Computed values

SnTa₂O₆ (C2/c) | hybrid DFT (HSE06) | cell volume per atom 13.0 Å³ per atom [lab value: SnTa2O6 (Cc): volume 12.85 Å³/atom (diffraction)]
Sc₅WRu₆ (Cmmm) | Meep, on r²SCAN | image contrast of the mask's dense lines 90.8 % | mask-induced best-focus difference between two pitches 12.9 nm